First-principles data

Compound & Symmetry & Case & Method & Remark & Result & experiment \\
\hline
Zr3Ta3AlIr & R32 & 2 + 2 superlattice & BEEF-vdW & - & enthalpy of formation -0.3 eV per atom & - \\
TaNbCo6 & P4/mmm & 1 + 1 superlattice & HSE06 & doubtful: it includes the strain energy of another functional's geometry & enthalpy of formation 0.3 eV per atom & - \\
Ti₂TaNbC₃ & Cm & 1 + 1 superlattice & r2SCAN & - & enthalpy of formation -0.9 eV per atom & - \\
PdPtNi₂Ge₂ & P4mm & 1 + 1 superlattice & r2SCAN & - & enthalpy of formation -0.4 eV per atom & - \\
LaFeO₃ (lanthanum ferrite) & Pm-3m & - & LDA & - & electronic DOS in a window of about ±0.4 eV centered on the Fermi energy 0.514 states/eV per atom; spin polarisation of the electronic states near the Fermi level -66.78 %; largest atomic spin magnetic moment 2.102 μ_B & LaFeO3 (orthorhombic perovskite, Pnma): ordered moment = 4.6 μB (for Fe) \\
Co2Ni3Pt3Al4 & Pm & 1 + 1 superlattice & PBEsol & - & mean Ni–neighbor distance (12 nearest neighbors) 2.593 Å; mean Pt–neighbor distance (12 nearest neighbors) 2.663 Å & - \\
CrHfC₂ & I4₁/amd & - & r2SCAN+rVV10 & doubtful & enthalpy of formation -0.4 eV per atom & - \\
HfMn₂Co₂Zn & P-4m2 & 2 + 2 superlattice & HSE03 & - & electronic DOS in a window of about ±0.4 eV centered on the Fermi energy 0.521 states/eV per atom; spin polarisation of the electronic states near the Fermi level -26.16 %; largest atomic spin magnetic moment 3.710 μ_B & - \\
Nb₅RuSiGe & P-4m2 & 2 + 2 superlattice & r2SCAN & - & enthalpy of formation -0.5 eV per atom & - \\
MoWFe6 & Amm2 & 1 + 1 superlattice & r2SCAN & doubtful & calculated electronic band gap 0.0 eV & - \\
Zr₂FeZn & P4/mmm & - & AM05 & - & net magnetization 0.1 μB per atom & - \\
ScGaN₂ & Pmc2₁ & - & MACE-MPA-0 (machine-learned potential) & - & volume 13 Å3/atom & - \\